{"compound": "monoclinic niobium dioxide chloride", "space_group": "P2₁/m", "method": "r2SCAN meta-GGA", "electron effective mass [electron masses]": 0.79}
{"compound": "monoclinic cadmium orthoborate", "space_group": "C2/m", "method": "r2SCAN meta-GGA", "magnetic moment [μB per atom]": 0.00}
{"compound": "trigonal BaZnAsH", "space_group": "P3̄m1", "method": "HSE06+D3", "calculated least direct gap [eV]": 1.52, "density [g/cm³]": 5.83}
{"compound": "cubic V₄HO₃", "space_group": "Pm3̄m", "method": "r2SCAN meta-GGA", "largest atomic moment [μB]": 2.01, "magnetisation [T]": 0.00, "size of the spin polarisation at Fermi level [%]": 0.0, "lead of parallel spins over the best other order [meV per magnetic atom]": -366}
{"compound": "tetragonal MgPd₂Zn", "space_group": "I4/mmm", "method": "r2SCAN meta-GGA", "volume [Å³ per atom]": 14.7}
{"compound": "rhombohedral Ra₂CuCd", "space_group": "R3m", "method": "r2SCAN meta-GGA", "volume [Å³ per atom]": 44.0}
{"compound": "rhombohedral Li₂PtH", "space_group": "R3̄m", "method": "r2SCAN meta-GGA", "phonon-limited resistivity at 300 K [μΩ cm]": 7.0}
{"compound": "orthorhombic SrCuScSe₃", "space_group": "Cmcm", "method": "r2SCAN meta-GGA", "volume [Å³ per atom]": 22.7}
{"compound": "monoclinic metavanadic acid", "space_group": "Cc", "method": "r²SCAN, of the electrons alone, at long wavelengths", "birefringence": 0.420, "refractive index": 2.389}
{"compound": "tetragonal Na₃Li₂Ca₃N₂", "space_group": "P4̄m2", "method": "r2SCAN meta-GGA", "density [g/cm³]": 1.52, "energy above competing phases [meV/atom]": 75, "cohesive energy [eV/atom]": 2.65}
{"compound": "Sc5Ge3", "space_group": "P63/mcm", "method": "r2SCAN meta-GGA", "formation energy [eV per atom]": -0.92}
{"compound": "β-bismuth monoiodide", "measured": "volume = 39.78 Å³/atom (diffraction)", "method": "r²SCAN+rVV10", "volume [Å³ per atom]": 40.7}
{"compound": "triclinic MgBe₂Cl₆", "space_group": "P1̄", "method": "r²SCAN+rVV10", "magnetic moment [μB per atom]": 0.00}
{"compound": "L11 PtAg", "space_group": "R-3m", "method": "DFT (PBEsol)", "phonon-limited resistivity at 300 K [μΩ cm]": 3.7}
{"compound": "monoclinic NbSe₂Cl₂", "space_group": "C2/m", "method": "r²SCAN+D4", "formation energy [eV per atom]": -1.16}
{"compound": "trigonal RbCu₃S₂", "space_group": "P3̄m1", "method": "r²SCAN+rVV10", "calculated band gap [eV]": 1.51}